Computed values

When CaZn3O4 (Amm2, no. 38) is calculated with DFT (PBEsol), the Debye characteristic temperature from elastic data is 326.6 K.
We ran DFT (PBEsol) on Na4AgF3Br2 (Immm) (-1% uniaxial strain along [010]) and found that its V/N is 18.1 Å³ per atom.
In the lab, unstrained Ta2O5 (phase not stated) shows a band gap of 4.0 eV. We ran HSE06@PBE on B-Ta2O5 (C2/c) (+4.5% shear strain between [001] and [010]) and found that its computed bandgap energy is 4.99 eV.
We ran PET-OMat-S (machine-learned potential) on YVO3 (Pm-3m) (remark: not the ground state) and found that its aggregate compressional wave velocity V_P is 6.859 km/s, its isotropic aggregate V_S is 3.323 km/s and its Debye characteristic temperature from elastic data is 488.7 K.
When BiSbS3 (Pnma, no. 62) is calculated with DFT (PBEsol), the V/N is 23.9 Å³ per atom.
We ran SevenNet-0 (machine-learned potential) on NbZr4N5 (Immm) and found that its lowest optical phonon frequency at Γ (imaginary shown as negative) is -98.42 cm-1.
We ran DFT (PBE) on SnGeTe2 (Cm, no. 8) and found that its E_form is -0.18 eV/atom.
We ran DFT-LDA on NaMg2As2 (R-3m) and found that its computed bandgap energy is 0.00 eV.
When an ultrathin sheet of tungsten telluride is calculated with CHGNet 0.3.0 (machine-learned potential) (remark: without LO-TO splitting), the ω_max(Γ) is 184 cm-1.
When silver iron oxide (Cmcm, no. 63) (+3% uniaxial strain along [100]) is calculated with HSE03, the net magnetization is 0.00 μB/atom.
When an ultrathin sheet of LuNbSe6 is calculated with DFT (PBE) (remark: doubtful), the vacuum work function is 5.61 eV.
We ran PBE+D3 on spinel tin(IV) nitride (Fd-3m, no. 227) and found that its V/N is 13.9 Å³ per atom.
We ran r2SCAN meta-GGA on Cs2PtAuO6 (Fm-3m, no. 225) (at 20 GPa) and found that its computed bandgap energy is 0.00 eV.
When Pd4PtGe (P-6m2, no. 187) is calculated with DFT (PBEsol), the V/N is 14.8 Å³ per atom.
We ran DFT (PBE) on BaYbPCl (R3m, no. 160) (remark: doubtful) and found that its hole effective mass (harmonic mean over directions) is 0.755 m0.
When Nb2CN (Pm, no. 6) (-3% biaxial strain in the (100) plane) is calculated with r2SCAN+D3(BJ), the V/N is 10.5 Å³ per atom.
We ran GLLB-SC on GeSiO4 (P2_1/c, no. 14) (+2% uniaxial strain along [001]) and found that its hole effective mass (harmonic mean over directions) is 1.608 m0.
We ran DFT (PBEsol) on CoPdSi (F-43m, no. 216) (remark: without LO-TO splitting) and found that its ω_max(Γ) is 381 cm-1.
When NaLiBi2O6 (R3, no. 146) is calculated with MACE-MPA-0 (machine-learned potential), the V/N is 14.2 Å³ per atom.
We ran r2SCAN+D3(BJ)-ATM on Sn3Ge3N8 (Imm2, no. 44) and found that its lowest optical phonon frequency at Γ (imaginary shown as negative) is 112.7 cm-1.
When an ultrathin sheet of gallium(II) selenide (+2.4% biaxial strain in its plane) is calculated with DFT (PBEsol), the valence band maximum below the vacuum level is 5.76 eV.
We ran PBE+D3(BJ) on HfSnS2Se2 (Pm, no. 6) (+2% uniaxial strain along [001]) and found that its strain energy is 2.640 meV per atom and its uniaxial stress (tension positive) is 1.772 GPa.
When bismuth oxyselenide (I4/mmm, no. 139) (-1.5% uniaxial strain along [001]) is calculated with DFT (PBEsol), the computed lowest direct bandgap is 1.234 eV.
We ran r2SCAN+rVV10 on NbSi6C7 (R3m, no. 160) and found that its electronic DOS in a window of about ±0.4 eV centered on the Fermi energy is 0.158 states/eV per atom.
When Sn2Ge2SSe3 (Pm, no. 6) (+1.8% shear strain between [010] and [001]) is calculated with DFT-LDA (remark: doubtful), the average electron effective mass is 0.22 m0.
We ran HSE06@PBE on Ge5Si9 (C2, no. 5) (-0.8% biaxial strain in the (001) plane) and found that its computed lowest direct bandgap is 1.492 eV.
When TaGe (P6_3/mmc, no. 194) (at 4.5 GPa) is calculated with DFT-LDA, the computed bandgap energy is 0.00 eV.
As measured, unstrained AlN (P63mc) has a shear modulus of 137 GPa (ceramic, 298 K, hot-pressed), a C11 of 410 GPa and a C12 of 148.5 GPa (single crystal, 300 K). As measured, unstrained AlN (hexagonal, P63mc) has a Young's modulus of 350 GPa (ceramic, approximate) and a C33 of 395 GPa (single crystal, 298 K). As measured, unstrained AlN (wurtzite, P63mc) has a C13 of 99 GPa (298 K). We ran PET-MAD-S 1.6+D3(BJ) (machine-learned potential) on aluminium nitride (on the lattice of GaN) and found that its G_VRH is 121.3 GPa, its E_VRH is 283.7 GPa, its elastic modulus C11 is 324.6 GPa, its elastic modulus C12 is 70.85 GPa, its elastic modulus C13 is 46.81 GPa and its elastic modulus C33 is 311.0 GPa.
We ran DFT (PBEsol) on 1T-palladium ditelluride (at 4 GPa) and found that its lowest optical phonon frequency at Γ (imaginary shown as negative) is 93.86 cm-1.
We ran DFT (PBEsol) on PtNi3GeSi3 (Pm, no. 6) and found that its D_calc is 8.475 g cm⁻³, its mean distance to the closest neighbouring atom is 2.317 Å, its a is 5.273 Å, its b is 3.419 Å, its c-axis lattice parameter is 5.739 Å and its cell angle beta (conventional cell) is 90.36 °.
We ran HSE06 hybrid DFT on Cd2WMoO8 (P2, no. 3) (+2.4% uniaxial strain along [001]) and found that its computed bandgap energy is 3.81 eV.
When Sr2BiTaO6 (P4/mmm, no. 123) is calculated with revPBE, the electronic DOS in a window of about ±0.2 eV centered on the Fermi energy is 0.090 states/eV per atom.